{"formula": "Ca1 Fe2 S4", "sg": "#87", "xc": "PBEsol", "lowest optical phonon at the zone centre (negative if imaginary) [cm⁻¹]": -89.77}
{"formula": "Ag1 Mo2 Ru1", "sg": "#99", "xc": "HSE06", "remark": "doubtful: it includes the strain energy of another functional's geometry", "formation energy [eV per atom]": 0.46}
{"formula": "Co2 Ge1 Mn1", "sg": "#225", "case": "uniaxial strain ε = +1.6% along [111]", "xc": "r²SCAN", "lowest optical phonon at the zone centre (negative if imaginary) [cm⁻¹]": 206.8}
{"formula": "B1 Pt3 Zr1", "sg": "#221", "xc": "GAM", "formation energy [eV per atom]": -0.39}
{"formula": "Ba2 O4 Y1", "sg": "#139", "xc": "r²SCAN", "volume [Å³ per atom]": 18.4}
{"formula": "Ga5P2As3", "sg": "C2", "case": "on the lattice of In5P2As3", "xc": "r²SCAN", "mean distance to the nearest neighbour [Å]": 2.580, "mean distance from the Ga site to its 4 nearest neighbours [Å]": 2.610}
{"formula": "FeCr2S4", "sg": "C2/m", "case": "-2.4% biaxial strain in the (001) plane", "xc": "PBEsol+DMFT", "largest lasting moment of a d shell in the paramagnet [μB]": 0.506, "largest instantaneous moment of a d shell [μB]": 2.014, "mass enhancement of the quasiparticles": 1.555}
{"formula": "AlB2-type MgB2", "sg": "#191", "xc": "PBEsol", "resistivity from phonons at 300 K (in the basal plane) [μΩ cm]": 5.902, "resistivity from phonons at 300 K (along c) [μΩ cm]": 5.432, "electron-phonon coupling constant λ": 0.592, "electrons' mean free path at 300 K [nm]": 19.53, "observed": "resistivity = 9.6 μΩ cm (polycrystal, 300 K), resistivity = 16 μΩ cm (single crystal, 270 K, approximate), electron–phonon coupling constant = 0.9 (by McMillan's formula, from measured Tc and average phonon energy, mu* = 0.1 assumed)"}